Simulation summary

- tetragonal Mg4KPAs2 (space group P4/mmm): PET-MAD-S 1.6+D3(BJ) (machine-learned potential) polycrystalline shear modulus in the Voigt-Reuss-Hill approximation 17.82 GPa, Young's modulus (Voigt–Reuss–Hill average) 44.87 GPa, elastic stiffness constant C11 91.96 GPa, elastic stiffness constant C12 12.98 GPa, elastic stiffness constant C13 7.92 GPa, elastic stiffness constant C33 50.34 GPa
- tetragonal Sn4AuNi (space group P4/mmm): MACE-MPA-0 (machine-learned potential) atomic volume 23.7 Å³ per atom
- Rb2OsO2F4 (space group C2/m): HISS calculated bandgap energy 4.19 eV
- tetragonal Ga2CoSe4 (space group I-42m), biaxial ε∥ = -1.5%, (001) plane: r²SCAN net magnetic moment μ 0.00 μB/atom
- tetragonal Ru2NbTi (space group P4/mmm): AM05 atomic volume 14.8 Å³ per atom
- beta-plumbous oxide (space group Pbcm), biaxial ε∥ = +1%, (100) plane: optB86b-vdW calculated minimum vertical band gap 2.189 eV [experiment: unstrained PbO (P4/nmm): smallest direct gap 2.84 eV (300 K, optical absorption)]
- monoclinic AlCuCsF6 (space group C2): SevenNet-0 (machine-learned potential) bulk modulus 30 GPa
- trigonal Cd6SeTe5 (space group P3m1): HSE calculated bandgap energy 1.27 eV
- monoclinic MoCrLa2O8 (space group C2): HSE (remark: doubtful) harmonic mean of the directional hole effective masses 4.380 m_0, highest spin magnetic moment among all atomic sites 1.666 μ_B
- trigonal Sn2TiS3Se3 (space group P3m1): SCAN (remark: doubtful: it includes the strain energy of another functional's geometry) E_f -0.70 eV atom⁻¹
- orthorhombic Mg2BeO3 (space group Imm2): r2SCAN+D3(BJ)-ATM (remark: without LO-TO splitting) highest Γ-point phonon frequency 739 cm⁻¹
- rhombohedral In2CdSiO6 (space group R3): SCAN (remark: doubtful: it includes the strain energy of another functional's geometry) E_f -2.00 eV atom⁻¹
- cubic FeLaRa2O6 (space group Fm-3m): GGA-PBEsol (remark: not the ground state) conduction-band effective mass 0.90 m_0
- cubic MoN2 (molybdenum dinitride) (space group Fd-3m): r²SCAN atomic volume 25.4 Å³ per atom
- ScTiPt4Al2 (space group P4/mmm), on the lattice of ScTiNi4Al2: HSE density of states within about 0.2 eV of the Fermi energy 0.396 states/eV per atom
- trigonal Co9TiTa2 (space group P-3m1), biaxial ε∥ = +1.5%, (0001) plane: HSE density of states within about 0.4 eV of the Fermi energy 0.266 states/eV per atom, strain energy 9.126 meV atom⁻¹, average in-plane stress (tensile positive) 8.305 GPa
- tetragonal AlNi6Zr (space group P4/mmm), at 8 GPa: MACE-MPA-0 (machine-learned potential) lowest ω_opt(Γ) (< 0 if imaginary) 133.1 cm⁻¹
- tetragonal CdNaCsS2 (space group I-4m2): PET-OMat-S (machine-learned potential) bulk modulus 20 GPa
- trigonal Al2InSc3N6 (space group P-3m1): r²SCAN conduction-band effective mass 0.50 m_0
- monoclinic Al4Ir6FeMn (space group C2/m): HISS net magnetic moment μ 0.75 μB/atom
- Ga4N2PAs (space group P3m1): r2SCAN-L calculated bandgap energy 0.00 eV
- rhombohedral Al2CO (aluminium monoxycarbide) (space group R-3m), biaxial ε∥ = +1.5%, (10-10) plane: mBJ calculated bandgap energy 1.49 eV
- rhombohedral SnCdPAs (space group R3m): r²SCAN atomic volume 27.2 Å³ per atom
- tetragonal AgLiYBa (space group I4/mmm): SevenNet-l3i5 (machine-learned potential) atomic volume 31.4 Å³ per atom
- tetragonal AgRhMg4 (space group P4/mmm), at 4.5 GPa: r²SCAN relative volume change -5.864 %
- monoclinic Pb2Li2Se3 (space group C2/m): r²SCAN atomic volume 25.9 Å³ per atom
- rhombohedral SnPb4STe4 (space group R-3m), biaxial ε∥ = +2%, (10-10) plane: HSE lowest ω_opt(Γ) (< 0 if imaginary) -46.22 cm⁻¹
- trigonal Al6PdLu2 (space group P-3m1): PET-MAD-S 1.6 (machine-learned potential) lowest ω_opt(Γ) (< 0 if imaginary) 83.24 cm⁻¹
- Mo3Cu2 (space group I4/mmm): r2SCAN+SOC density of states within about 0.2 eV of the Fermi energy 0.825 states/eV per atom
- LN-type zinc metatitanate, biaxial ε∥ = +3%, (0001) plane: r²SCAN lowest ω_opt(Γ) (< 0 if imaginary) 114.8 cm⁻¹, orientationally averaged electronic relative permittivity εr,∞ 5.574, static refractive index n(0) averaged over directions 2.361, signed birefringence (nε − nω) -0.218
- trigonal Au3CsTe2 (space group P-3m1): GGA-PBEsol conduction-band effective mass 0.26 m_0
- CdZnSe2 (space group R3m), +2% biaxial strain in the (0001) plane: GGA-PBEsol atomic volume 25.8 Å³ per atom